Computed values

In2ZnPt2 in P-3m1 (external pressure of 8 GPa) was studied in hybrid DFT (HSE06), where its B0 equals 170 GPa.

Within DFT (r2SCAN), HfTa2SiC4 in P3m1 is found to have a B0 of 192 GPa.

Within MACE-MPA-0 (machine-learned potential), Pd7V in Fm-3m is found to have a B0 of 162 GPa.

NiPtMn2N in P4/mmm (external pressure of 10 GPa) was studied in DFT (r2SCAN), where its B0 equals 232 GPa.

Within DFT-PBEsol, NaLi2AcBi2 in P-3m1 (on the lattice of NaLi2AcSb2) is found to have a B0 of 45 GPa.

Within DFT-PBEsol, CuPbSrO2F2 in Cmcm is found to have a B0 of 100 GPa.

Within PET-OMat-S (machine-learned potential), SnNi2Pd in P4/mmm is found to have a B0 of 158 GPa.

Within SevenNet-l3i5 (machine-learned potential), IrZn7 in Fm-3m is found to have a B0 of 106 GPa.

Al2CuPt2MnTi2 in P-4m2 was studied in MACE-MPA-0 (machine-learned potential), where its B0 equals 153 GPa.

Within PET-OMat-S (machine-learned potential), TiZrRb4P4 in I222 is found to have a B0 of 21 GPa.

Ni3Pt4Pd in I4/mmm was studied in EAM (force field), where its B0 equals 230 GPa.

NbNi7 in P-6m2 was studied in DFT (r2SCAN), where its B0 equals 226 GPa.

Within DFT (r2SCAN), kesterite ZnCu2GeS4 is found to have a B0 of 83 GPa.

Ga2BiSbO8 in Immm was studied in MACE-MPA-0 (machine-learned potential), where its B0 equals 168 GPa.

C20H8Se2 in P21/c was studied in SevenNet-0+D3(BJ) (machine-learned potential) (remark: doubtful: it relaxed to a cell whose proportions differ from the given one's by over 8%), where its B0 equals 10 GPa.

In experiments on SnNiTi (F-43m), the bulk modulus is 124.9 GPa. half-Heusler SnNiTi was studied in DFT-PBEsol, where its B0 equals 138 GPa.